Computed values

We ran r2SCAN+rVV10 on tetragonal Mo5Si3 (I4/mcm) and found that its bulk modulus B0 is 261 GPa. In experiments on it, the bulk modulus is 242 GPa (single crystal, average of single-crystal elastic constants). We ran DFT-r2SCAN on a V₅Ge₃C(11-20) slab (P6₃/mcm) and found that its γ_surf is 1.90 J/m2. When SnIn₂ZnO₆ (R3) is calculated with an optimally tuned hybrid with spin-orbit coupling, the theoretical electronic band gap is 3.48 eV. We ran DFT-HSE06 on CaGaO(BO3) (Ccc2) and found that its theoretical electronic band gap is 5.86 eV. When W₃Gd₂O₁₂ (Pbcn) is calculated with r2SCAN+U with independent particles and r2SCAN+U's gap, at long wavelengths, the static birefringence Δn (IPA) is 0.006 and the zero-frequency IPA refractive index n(0) is 1.76. When ordered InTe₀.₇₅Se₀.₂₅ (P2/c) is calculated with r2SCAN+rVV10, with independent particles, the Im(ñ) of the film at 193 nm is 1.62 and the n_film(193 nm) is 1.04. When MgAg₂SiTe₄ (I-42m) is calculated with AMSET without the carriers' screening of phonons (r2SCAN's bands fitted to HSE06's, with spin-orbit coupling), the AMSET electron drift mobility at T = 600 K is 123 cm²/(V s), the AMSET-calculated power factor (PF) at 600 K, maximised over electron concentration is 8.6 μW/(cm K²), the AMSET thermopower at n = 10¹⁹ cm⁻³ and T = 600 K is -240 uV/K, the peak dimensionless figure of merit for electron carriers at 600 K with an assumed phonon thermal conductivity κph is 0.38, the μe (AMSET, 600 K, second-best axis) is 128 cm²/(V s) and the electron POP scattering rate at 600 K (undoped crystal) is 47.0 per ps. We ran DFT-r2SCAN on Al₂GaTi (I4/mmm) and found that its bulk modulus B0 is 115 GPa. When HgAgLiI₄ (I-4) is calculated with DFT-r2SCAN, the electronic dielectric constant is 4.56. We ran r2SCAN+rVV10 on GaNiBa₂ (R3m) and found that its theoretical electronic band gap is 0.00 eV. We ran Boltzmann equation in r2SCAN, with Sr's mass set to 137.3 on Y₆Ca₂SrO₁₂ (P-6) (temperature: 300, mass of: Sr, mass: 137.3) and found that its wave-like tunneling fraction of the lattice thermal conductivity at room temperature from the Boltzmann transport equation in r2SCAN with the mass of one element altered is 37.12 %, its four-phonon contribution to the total scattering rate of heat-carrying phonons at room temperature with one element's mass modified (BTE, r2SCAN) is 13.7 %, its phonon MFP at 50% κL accumulation at room temperature from the r2SCAN BTE with the atomic mass of one element modified is 2.5 nm, its κph,a (300 K, r2SCAN BTE, modified mass for one atomic species) is 1.17 W m⁻¹ K⁻¹, its b-direction κph at room temperature from the Peierls–Boltzmann equation at the r²SCAN level, with one element assigned a different atomic mass is 1.17 W m⁻¹ K⁻¹ and its phonon thermal conductivity in the c direction at room temperature from the BTE with r2SCAN force constants and one element assigned a different mass is 2.86 W m⁻¹ K⁻¹. When LiPd (P-6m2) is calculated with DFT-r2SCAN, the r2SCAN resistivity of a square wire of width 8 nm at room temperature, including any spin-orbit correction is 7.7 μΩ·cm, the τ_Drude (300 K, r2SCAN, SOC-corrected where applicable) is 41.7 fs, the electrical resistivity due to phonon scattering at 77 K in the Ziman approximation, using r2SCAN with any correction for spin-orbit interaction is 0.46 μΩ·cm, the unscreened free-carrier plasma energy (r2SCAN meta-GGA, any SOC correction included) is 6.26 eV, the phonon-limited TCR at room temperature (r2SCAN, including any SOC correction) is 0.371 % per K and the ratio of the resistivity along the least conductive direction to that along the most conductive is 4.28. We ran Boltzmann equation in PET-OMat, on a structure that the potential relaxed and DFT didn't on CrAlMgO₄ (Imma) (temperature: 600) (remark: without scattering by spins) and found that its lattice thermal conductivity along the b axis at 600 K from the Boltzmann transport equation with a machine-learning potential is 16.03 W m⁻¹ K⁻¹ and its c-axis lattice thermal conductivity at 600 K from the Boltzmann transport equation with a machine-learned potential is 15.63 W m⁻¹ K⁻¹. We ran DFT-HSE06 on Sn₃S₄ (C2/m) and found that its hole Fermi surface complexity factor (HSE06) is 1.6, its minimum effective mass of holes over all directions at the HSE06 level is 0.19 mₑ, its maximum effective mass of holes over all directions with the HSE06 hybrid functional is 1.33 mₑ, its HSE06 minimum direct VB1–VB2 splitting near the VBM is 0.69 eV, its assured HSE06 complexity factor for holes is 1.6 and its assured m*_DOS,h (HSE06) is 0.54 mₑ. When Tb₂BaO₄ (Pnma) is calculated with the Bethe-Salpeter equation (on r2SCAN's bands), the BSE-calculated electron–hole binding energy of the lowest-lying spin-singlet exciton is 0.420 eV, the singlet–triplet energy gap ΔEST is 22.2 meV and the energy of the first non-dark singlet exciton relative to the lowest singlet is 260 meV. We ran r2SCAN, from the optical spectrum on La3MgBi5 (P63/mcm) and found that its Drude plasma frequency is 2.74 eV.